First-principles data

With PBEsol, we obtain for Th4CoPd14In [C2/m] (remark: the magnetic order is undecided) a max. atomic moment of 0.49 Bohr magnetons, a saturation magnetization of 0.00 T, a magnitude of the spin polarization at the Fermi level of 0.00 % and an E(lowest non-FM order) − E(FM) of -1 meV per magnetic atom.
With PBEsol, we obtain for Ti15Mo6Al7 [R-3] a max. atomic moment of 0.84 Bohr magnetons, a saturation magnetization of 0.00 T, a magnitude of the spin polarization at the Fermi level of 0.00 % and an E(lowest non-FM order) − E(FM) of -5 meV per magnetic atom.
With r2SCAN+rVV10, we obtain for LaTiAs2 [P-3m1] a max. atomic moment of 0.45 Bohr magnetons, a saturation magnetization of 0.00 T, a magnitude of the spin polarization at the Fermi level of 0.00 % and an E(lowest non-FM order) − E(FM) of -9 meV per magnetic atom.
Calculations on LaV2Cu2 [P3m1] with r2SCAN yield a max. atomic moment of 1.75 Bohr magnetons, a saturation magnetization of 0.00 T and a magnitude of the spin polarization at the Fermi level of 0.00 %.
With r2SCAN, we obtain for Fe5GaGe2 [I4/mmm] a max. atomic moment of 2.80 Bohr magnetons, a saturation magnetization of 1.52 T, a magnitude of the spin polarization at the Fermi level of 40 % and an E(lowest non-FM order) − E(FM) of 64.1 meV per magnetic atom.
With r2SCAN, we obtain for MnBe3 [Pmmn] a max. atomic moment of 2.73 Bohr magnetons, a saturation magnetization of 0.00 T, a magnitude of the spin polarization at the Fermi level of 0.00 % and an E(lowest non-FM order) − E(FM) of -154 meV per magnetic atom.
Calculations on FeP3N6 [P-62c] with r2SCAN+rVV10 yield a max. atomic moment of 3.25 Bohr magnetons, a saturation magnetization of 0.38 T, a magnitude of the spin polarization at the Fermi level of 35 % and an E(lowest non-FM order) − E(FM) of 11 meV per magnetic atom.
With r2SCAN+U, we obtain for ZnNi3FeRuO8 [R3m] a max. atomic moment of 3.73 Bohr magnetons, a saturation magnetization of 0.00 T and an E(lowest non-FM order) − E(FM) of -144 meV per magnetic atom.
With r2SCAN, we obtain for Ag4RuO5 [P-1] a max. atomic moment of 1.25 Bohr magnetons and an E(lowest non-FM order) − E(FM) of -36 meV per magnetic atom.
Calculations on Cu2RuWO6 [P-1] with r2SCAN yield a max. atomic moment of 0.84 Bohr magnetons, a saturation magnetization of 0.05 T and a magnitude of the spin polarization at the Fermi level of 8 %.
With r2SCAN, we obtain for Mn2CoSi3 [P2_1] (remark: the magnetic order is undecided) a max. atomic moment of 2.22 Bohr magnetons, a saturation magnetization of 0.00 T, a magnitude of the spin polarization at the Fermi level of 0.00 % and an E(lowest non-FM order) − E(FM) of -1 meV per magnetic atom.
Calculations on Mg4NiMn3O8 [C222] with r2SCAN+U (remark: the magnetic order is undecided) yield a max. atomic moment of 4.20 Bohr magnetons, a saturation magnetization of 0.00 T and an E(lowest non-FM order) − E(FM) of -60 meV per magnetic atom.
With r2SCAN, we obtain for Au3B7O13Cl [F-43c] a max. atomic moment of 0.55 Bohr magnetons, a saturation magnetization of 0.00 T and an E(lowest non-FM order) − E(FM) of -25 meV per magnetic atom.
With PBEsol, we obtain for CoV2N3 [Amm2] a max. atomic moment of 1.18 Bohr magnetons, a saturation magnetization of 0.30 T, a magnitude of the spin polarization at the Fermi level of 28 % and an E(lowest non-FM order) − E(FM) of 12 meV per magnetic atom.
With r2SCAN+U, we obtain for Li2NiO2 [Cmc2_1] a max. atomic moment of 1.68 Bohr magnetons, a saturation magnetization of 0.00 T and an E(lowest non-FM order) − E(FM) of -4 meV per magnetic atom.
With r2SCAN+rVV10, we obtain for Bi2IrO5 [P2_1/c] a max. atomic moment of 0.31 Bohr magnetons, a saturation magnetization of 0.00 T, a magnitude of the spin polarization at the Fermi level of 0.00 % and an E(lowest non-FM order) − E(FM) of -9 meV per magnetic atom.
Calculations on MnNb2MoN2 [P4mm] with r2SCAN yield a max. atomic moment of 2.00 Bohr magnetons, a saturation magnetization of 0.00 T, a magnitude of the spin polarization at the Fermi level of 0.00 % and an E(lowest non-FM order) − E(FM) of -13.9 meV per magnetic atom.
With r2SCAN, we obtain for LaFe2SbO6 [Cmc2_1] a max. atomic moment of 3.68 Bohr magnetons, a saturation magnetization of 0.00 T and an E(lowest non-FM order) − E(FM) of -306 meV per magnetic atom.
Experimentally, MnGa (L1_0, P4/mmm) has a saturation magnetisation of 0.78 T. With r2SCAN, we obtain for L10 MnGa [P4/mmm] a max. atomic moment of 3.44 Bohr magnetons, a saturation magnetization of 0.00 T, a magnitude of the spin polarization at the Fermi level of 0.00 % and an E(lowest non-FM order) − E(FM) of -73 meV per magnetic atom.
Calculations on Mg5VO6 [C2/m] with r2SCAN+U yield a max. atomic moment of 2.24 Bohr magnetons, a saturation magnetization of 0.00 T and an E(lowest non-FM order) − E(FM) of -4 meV per magnetic atom.
As measured, MnNiSi (Pnma) has a net moment of 0.873 μB/atom. Calculations on MnNiSi [Pnma] with r2SCAN yield a max. atomic moment of 3.15 Bohr magnetons, a saturation magnetization of 0.99 T, a magnitude of the spin polarization at the Fermi level of 10 % and an E(lowest non-FM order) − E(FM) of 55 meV per magnetic atom.
Calculations on orthorhombic perovskite CaVO3 with r2SCAN+U yield a max. atomic moment of 0.76 Bohr magnetons, a saturation magnetization of 0.00 T and an E(lowest non-FM order) − E(FM) of -27 meV per magnetic atom.
With r2SCAN+rVV10, we obtain for Ag2ScCl7 [P-1] a max. atomic moment of 0.37 Bohr magnetons, a saturation magnetization of 0.00 T and an E(lowest non-FM order) − E(FM) of -14 meV per magnetic atom.
With r2SCAN, we obtain for TiVN2 [I4_1/amd] a max. atomic moment of 1.46 Bohr magnetons, a saturation magnetization of 0.00 T, a magnitude of the spin polarization at the Fermi level of 0.00 % and an E(lowest non-FM order) − E(FM) of -176 meV per magnetic atom.